MACE-MPA-0 (machine-learned potential) predicts that MnScRbCl6 in P312, trigonal (remark: without LO-TO splitting) has a top optical phonon of 270 cm⁻¹.
PBEsol gives Ga5N4As in Imm2, orthorhombic (remark: without LO-TO splitting) a top optical phonon of 632 cm⁻¹.
HSE06 gives IrMn3 in Pm-3n, cubic (remark: not the ground state; without LO-TO splitting) a top optical phonon of 359 cm⁻¹.
PBEsol gives CsK3Cl4 in Cmmm (+4.5% biaxial strain in the (010) plane, other dimensions held) (remark: without LO-TO splitting) a top optical phonon of 150 cm⁻¹.
r2SCAN gives Al4NbSc in F-43m, cubic (remark: without LO-TO splitting) a top optical phonon of 527 cm⁻¹.
HSE12 predicts that ZnPd3 in Pm-3m, cubic (+1.5% (001) biaxial strain, out-of-plane dimension fixed) (remark: without LO-TO splitting) has a top optical phonon of 205 cm⁻¹.
PBEsol gives Co2RuNb in P4/mmm, tetragonal (remark: without LO-TO splitting) a top optical phonon of 239 cm⁻¹.
PET-MAD-S 1.6 (machine-learned potential) predicts that Zn5Mg3S7Se in P3m1, trigonal (remark: without LO-TO splitting) has a top optical phonon of 418 cm⁻¹.
MACE-MPA-0 (machine-learned potential) gives InTi2N in R-3m, rhombohedral (remark: without LO-TO splitting) a top optical phonon of 487 cm⁻¹.
PBEsol predicts that Al2Ga3PAs4 in R3m, rhombohedral (ε_[11-20] = -0.8%, uniaxial) (remark: without LO-TO splitting) has a top optical phonon of 378 cm⁻¹.
r2SCAN+D3(BJ) gives TlSiS3 in P-31m (remark: without LO-TO splitting) a top optical phonon of 536 cm⁻¹.
As measured, unstrained SiO2 (rutile (stishovite), P42/mnm) has a highest zone-centre phonon of 967 cm⁻¹ (Raman scattering). N12 gives beta-cristobalite SiO2 in I-42d (+3% shear strain between [110] and [001]) (remark: without LO-TO splitting) a top optical phonon of 1188 cm⁻¹.
HSE06 gives TaLuSe4 in P2/c, monoclinic (ε_[010] = -1%, uniaxial) (remark: without LO-TO splitting) a top optical phonon of 273 cm⁻¹.
HSE06 predicts that Sn4Ag in Ccce, orthorhombic (remark: without LO-TO splitting) has a top optical phonon of 142 cm⁻¹.
MACE-MPA-0 (machine-learned potential) gives ZnCd3Se3Te in Cm, monoclinic (ε_[100] = +0.75%, uniaxial) (remark: without LO-TO splitting) a top optical phonon of 173 cm⁻¹.
In the lab, unstrained ZnS (F-43m) shows a highest zone-centre phonon of 277 cm⁻¹ (Raman scattering at room temperature). Stillinger-Weber (force field) gives zinc blende ZnS ((110) biaxial strain, ε = +1.6%) (remark: without LO-TO splitting) a top optical phonon of 469 cm⁻¹.